Computed values

With MACE-MPA-0 (machine-learned potential), we obtain for a Zr dopant on a Ti site (Zr_Ti) (next to 8 Fe) in Ti4Fe3Ni [Pmmm, #47] (1 in 16) a substitution energy of 0.67 eV.

Calculations on neutral H at an interstitial site (H_i) in Nb2WMoSi8 [Cmm2, #35] (36-atom cell, from the pure elements) with PET-MAD-S 1.6 (machine-learned potential) yield a formation energy of 0.50 eV.

With r²SCAN+D3(BJ), we obtain for the (110) surface of Al2PSb [I-42d] (10.3 Å film) an ionization potential of 5.47 eV.

With HSE, we obtain for the (100) surface of Ti4Nb2CN5 [C2/m, #12] (9.1 Å film) a calculated band gap of 0.00 eV.

With WC, we obtain for Mg3Y3CuZnGa [P3] a density of states within about 0.4 eV of the Fermi level of 0.780 states/eV per atom.

With HSE, we obtain for neutral Al on the Sb site (Al_Sb) (site 2 of 5) in Ga5AlPSb5 [P1, #1] (24-atom cell) a calculated gap between filled and empty levels of 0.000 eV.

With r²SCAN, we obtain for the (010) surface of V2Se3 [Cm, #8] (5.2 Å film) (remark: doubtful: the reference from which the result counts may be unsound) a surface energy of 0.04 J/m2.

Calculations on a Ta dopant on a Ti site (Ta_Ti) (next to 12 Ti) in Ti4Zn [I4/mmm, #139] (1 in 20) with GGA-PBEsol yield a density of states within about 0.4 eV of the Fermi level of 1.211 states/eV per atom.

Calculations on CsTe [Pbam] with B1WC yield a calculated widest gap near the Fermi level of 1.923 eV and a calculated gap between filled and empty levels of 1.923 eV.

With SevenNet-l3i5 (machine-learned potential), we obtain for Mg2Zn4SSe5 [P3m1, #156] an elastic constant C44 of 14.27 GPa and a Poisson's ratio (Hill average) of 0.346.

Calculations on HfZr2Pt2Se10 [C2/m, #12] with HSE06+D3 yield a calculated band gap of 1.03 eV.

Calculations on the (10-10) surface of Sc3Pt2Ga3 [P-62m, #189] (12.2 Å film) with GGA-PBEsol yield a density of states within about 0.2 eV of the Fermi level of 0.552 states/eV per atom.

Calculations on the (10-11) surface of LaMn6Sn4Ge2 [P6/mmm, #191] (4.1 Å film) with r²SCAN (remark: doubtful) yield a surface energy of 0.95 J/m2.

With GGA-PBEsol, we obtain for D022 WNi3 an elastic Debye temperature of 434.9 K.

Calculations on the (001) surface of thallium astatide [Fm-3m, #225] (7.0 Å film) with r²SCAN+rVV10+SOC yield an ionization potential of 4.78 eV.

Calculations on the (11-20) surface of HgBiAs [P3m1, #156] (4.1 Å film) with r²SCAN yield a mean distance to the nearest neighbour of 2.675 Å, a distance between the film's outermost nuclei of 2.280 Å and a shortest distance between two atoms of 2.635 Å.

With rVV10, we obtain for Li2IrI3Br3 [P1, #1] a density of states within about 0.4 eV of the Fermi level of 0.647 states/eV per atom, a shear modulus (Hill average) of 6.45 GPa, a Young's modulus (Hill average) of 17.47 GPa, a highest zone-centre vibration of the computed cell of 272.0 cm⁻¹, an energy of mixing from Li2IrBr6 and Li2IrI6 in the P-31m structure of -1.571 meV/atom and a Poisson's ratio (Hill average) of 0.354.

Calculations on MgAgCl3 [P-31m, #162] with LDA yield a hole mass (harmonic mean over directions) of 2.224 m_e.

Calculations on an In dopant on a Zn site (In_Zn) in Zn2SbNi3O8 [R-3m, #166] (1 in 4) with HSE (remark: not the ground state; doubtful: it includes the strain energy of another functional's geometry) yield a substitution energy of -0.87 eV.

Calculations on a substitutional Rh dopant (Rh_Ag) in silver [Fm-3m, #225] (1 in 27) with HSE (remark: doubtful) yield a density of states within about 0.4 eV of the Fermi level of 0.213 states/eV per atom.

With GGA-PBEsol, we obtain for Mg3La2Zn3 [R3m, #160] an elastic constant C33 of 104.1 GPa, an elastic constant C44 of 29.24 GPa, a Poisson's ratio (Hill average) of 0.254, a longitudinal speed of sound in a polycrystal of 4.288 km/s, a transverse speed of sound in a polycrystal of 2.462 km/s and an elastic Debye temperature of 289.6 K.

Calculations on the (110) surface of MgRh2In [Fm-3m, #225] (6.6 Å film) with r²SCAN (remark: doubtful) yield a density of states within about 0.2 eV of the Fermi level of 0.615 states/eV per atom.

Calculations on NbWV2S5Te3 [Pm, #6] with r²SCAN+D3(BJ) yield a mean distance from W to its 3 nearest neighbours of 2.394 Å and a mean distance from Nb to its 3 nearest neighbours of 2.434 Å.

With PET-MAD-S 1.6 (machine-learned potential), we obtain for the (100) surface of In2Al3Sb5 [Imm2] (8.9 Å film) a surface energy of 0.56 J/m2.

With GGA-PBEsol, we obtain for the (10-10) surface of NbAu2 [P6/mmm, #191] (12.0 Å film) a surface energy of 2.23 J/m2.

With GGA-PBEsol, we obtain for a slab cut parallel to the (100) plane of Sc4Ga2O (about 8 Å thick (on the ordered crystal's own axes)) a density of states within about 0.2 eV of the Fermi level of 0.842 states/eV per atom.

With HSE, we obtain for neutral Al on the Y site (Al_Y) in MgYScAl [F-43m, #216] (32-atom cell, from the pure elements) (remark: doubtful: it includes the strain energy of another functional's geometry) a formation energy of 1.06 eV.

Calculations on Nd2Fe2O3Se2 [I4/mmm] with GGA-PBEsol yield a lattice constant a of 3.935 Å, a lattice constant c of 18.00 Å, a density of 7.222 g/cm³, a mean distance to the nearest neighbour of 2.258 Å and a shortest distance between two atoms of 1.967 Å. In the lab, it shows a = 4.03 Å (powder X-ray diffraction).

Calculations on the (10-10) surface of Mg3Y3CuZn2 [P-62m, #189] (19.2 Å film) with HISS yield a work function of 3.07 eV.

With DSH, we obtain for a substitutional Ni dopant (Ni_C) in diamond (carbon) (1 in 54) (remark: doubtful) a calculated widest gap near the Fermi level of 1.315 eV, a net spin moment of the cell of 0.250 μB and a largest spin moment on one atom of 0.581 μB. When undoped C (diamond, Fd-3m) is measured, the band gap is 5.3 eV (0 K).

Calculations on a neutral missing Rh atom (v_Rh) (site 1 of 3) in Y4Rh3Pt [P4/mmm, #123] (32-atom cell) with GGA-PBEsol yield a density of states within about 0.4 eV of the Fermi level of 0.515 states/eV per atom.

Calculations on neutral Li at an interstitial site (Li_i) in GaAl7P8 [P3m1, #156] (48-atom cell, from the pure elements) with r²SCAN+D3(BJ)-ATM yield a formation energy of 0.70 eV.